tetragonal copper cadmium germanium selenide, (001) in-plane biaxial strain of -1% by HSE => calculated Eg (direct) 0.901 eV [expt.: unstrained Cu2CdGeSe4 (α, stannite type, I-42m): band gap 1.2 eV]
In7GaTe3Se5 in P3m1 by TASK => calculated Eg (direct) 0.892 eV
K2SnCl4I2 in I4/mmm by HSE => calculated Eg (direct) 2.451 eV, median optical excitation energy 8.928 eV
Na2MnSiSe4 in P-4, (100) in-plane biaxial strain of +1% by GW (G0W0 from r2SCAN) => calculated Eg (direct) 3.176 eV
uranium(VI) oxide in P212121, under +1.8% shear between [100] and [010] by HSE => calculated Eg (direct) 3.834 eV [expt.: unstrained UO3 (P21): band gap 2.17 eV (experimental value quoted from Idriss)]
Rb2SnSe2O8 in R-3m by WC => calculated Eg (direct) 3.407 eV
Ga3Al5PAs7 in Pm, +1.6% uniaxial strain along [001], other dimensions held by HSEsol => calculated Eg (direct) 1.751 eV
Sn3Cl2Br4 in P-3m1 by HSE12s => calculated Eg (direct) 2.929 eV, median optical excitation energy 5.988 eV
Sc2AlBN4 in Pm by r²SCAN => calculated Eg (direct) 2.473 eV
Mg3ZnPb2S4Se2 in P1 by HSE => calculated Eg (direct) 2.644 eV, harmonic mean of the directional hole effective masses 0.955 mₑ
Cu2Al4AsPSe4 in C222 by GGA-PBEsol => calculated Eg (direct) 0.770 eV
Ba2Zn4Si3GeO14 in Pm by DD-PBE0 => calculated Eg (direct) 6.631 eV
Bi2Se2Te in R3m, +2% biaxial strain in the (0001) plane by PBE0 => calculated Eg (direct) 1.157 eV [expt.: unstrained Bi2Se2Te (alloy, R-3m): band gap 0.25 eV (ARPES at 10-80 K)]
RbAgHgS2 in I-4m2 by LDA => calculated Eg (direct) 0.293 eV
Sr2ZnPBi in Cmc21, under 4 GPa pressure by HSE12 => calculated Eg (direct) 0.626 eV
HgZn5S5Se in P3m1 by M11 => calculated Eg (direct) 6.656 eV, median optical excitation energy 12.02 eV